Calculated properties

When Al0.25Ga0.75N (alloy) is measured, the optical gap is 4.2 eV (film, nanostructure, 10 K, approximate absorption edge, waveguide layer in GaN quantum dot heterostructure, photoluminescence excitation). HSE06 hybrid DFT gives Ga₃AlN₄ in Pmn2₁, no. 31 a calculated band gap with spin-orbit coupling of 3.81 eV and an energy above competing phases of 2 meV/atom.
HSE06 hybrid DFT predicts that Mg₆PdTe₃₅O₇₈ in P1, no. 1 has a calculated band gap with spin-orbit coupling of 1.92 eV.
HSE06 hybrid DFT predicts that Na₇MgScGe₄Se₁₂ in P2, no. 3 has a calculated band gap with spin-orbit coupling of 2.85 eV.
Measurements on CuAl0.25Ga0.75Te2 (alloy, I-42d) find a band gap of 1.34 eV (nanostructure). HSE06 hybrid DFT predicts that Cu4Ga3AlTe8 in C2 has a calculated band gap with spin-orbit coupling of 1.22 eV.
HSE06 hybrid DFT predicts that NaPb₂NdTi₄O₁₂ in Pm, no. 6 (remark: 4f levels left out) has a calculated band gap with spin-orbit coupling of 3.34 eV.
HSE06 hybrid DFT gives TlDy₄In₃Se₈ in P6̄m2, no. 187 (remark: 4f levels left out) a calculated band gap with spin-orbit coupling of 1.03 eV.
HSE06 hybrid DFT predicts that Li8Sr8Mg2Ga8Al13SiN31 in P1 has a calculated band gap with spin-orbit coupling of 3.25 eV.
HSE06 hybrid DFT predicts that Ga₂AlTaSb₂O₁₂ in P2/c, no. 13 has a calculated band gap with spin-orbit coupling of 3.81 eV.
HSE06 hybrid DFT predicts that Ga₈SbAs₇ in Pmn2₁, no. 31 has a calculated band gap with spin-orbit coupling of 0.43 eV.
r2SCANh gives Sn6Ge16IrTaO48 in P1 a calculated band gap with spin-orbit coupling of 1.74 eV, a density of 5.30 g/cm³ and an energy above competing phases of 91 meV/atom.
HSE06 hybrid DFT predicts that TlGaTi₄O₁₀ in I4/m, no. 87 has a calculated band gap with spin-orbit coupling of 3.55 eV.
HSEsol gives Mg11Cd6Zn12GeSe30 in P1 a calculated band gap with spin-orbit coupling of 1.36 eV.
HSE06 hybrid DFT gives KTl₄In₅Se₁₀ in I4/mcm, no. 140 a calculated band gap with spin-orbit coupling of 1.15 eV.
r2SCAN meta-GGA predicts that AgBi₁₁Ta₄O₂₈ in P1, no. 1 has a calculated band gap with spin-orbit coupling of 0.53 eV.
HSE06 hybrid DFT predicts that Hf₇Pd₈Sn₄Sb₄ in I4̄m2, no. 119 has a calculated band gap with spin-orbit coupling of 0.76 eV.
HSE06 hybrid DFT predicts that La₈O₈NS₂F in P2/m, no. 10 has a calculated band gap with spin-orbit coupling of 3.25 eV.
HSE06 hybrid DFT gives Zn₁₂Sn₅Si₇N₂₄ in P1, no. 1 a calculated band gap with spin-orbit coupling of 3.16 eV.
HSE06 hybrid DFT gives Li₃CuGa₄S₈ in P4̄, no. 81 a calculated band gap with spin-orbit coupling of 3.29 eV.
HSE06 hybrid DFT predicts that Zn₇BeTeSe₇ in P3m1, no. 156 has a calculated band gap with spin-orbit coupling of 1.22 eV.
HSE06 hybrid DFT gives Ag₃CuAl₄Ge₄S₁₆ in P4̄, no. 81 a calculated band gap with spin-orbit coupling of 3.26 eV, a density of 3.43 g/cm³ and an energy above competing phases of 21 meV/atom.
HSE06 hybrid DFT predicts that Li₃AgIn₄S₈ in P4̄, no. 81 has a calculated band gap with spin-orbit coupling of 2.67 eV.
HSE06 hybrid DFT predicts that Sr₃Hg₉TeS₁₁ in P1, no. 1 has a calculated band gap with spin-orbit coupling of 2.23 eV.
HSE06 hybrid DFT predicts that Lu4Ta12O35S in Cm has a calculated band gap with spin-orbit coupling of 2.99 eV, a density of 8.96 g/cm³ and an energy above competing phases of 33 meV/atom.
HSE06 hybrid DFT predicts that KSi₁₈C₁₈H₁₂Br in P312, no. 149 has a calculated band gap with spin-orbit coupling of 4.11 eV.
HSE06 hybrid DFT gives Ba24(BO3)8P7F in Cm a calculated band gap with spin-orbit coupling of 0.92 eV.
r2SCANh predicts that CuMg23Cd7GaO32 in P1 has a calculated band gap with spin-orbit coupling of 1.63 eV and an energy above competing phases of 120 meV/atom.
HSE06 hybrid DFT gives LiLa₄Cu₃O₄Se₄ in P4̄2m, no. 111 a calculated band gap with spin-orbit coupling of 2.85 eV.
HSEsol predicts that Cs₂₄Sn₇P₂Te₂₃ in P1, no. 1 has a calculated band gap with spin-orbit coupling of 1.06 eV, a density of 4.60 g/cm³ and an energy above competing phases of 35 meV/atom.
r2SCAN+U predicts that Ca₃CoAs₄O₁₄ in C2, no. 5 has a calculated band gap with spin-orbit coupling of 3.33 eV.
HSE06 hybrid DFT gives TiIn31P32 in P-43m a calculated band gap with spin-orbit coupling of 1.45 eV.
HSE06 hybrid DFT predicts that LaY₃Al₄O₁₂ in Pm, no. 6 has a calculated band gap with spin-orbit coupling of 6.78 eV.
HSEsol predicts that Ag₄PbMg₇Ga₄Se₁₆ in P4̄, no. 81 has a calculated band gap with spin-orbit coupling of 1.21 eV, a density of 4.74 g/cm³ and an energy above competing phases of 47 meV/atom.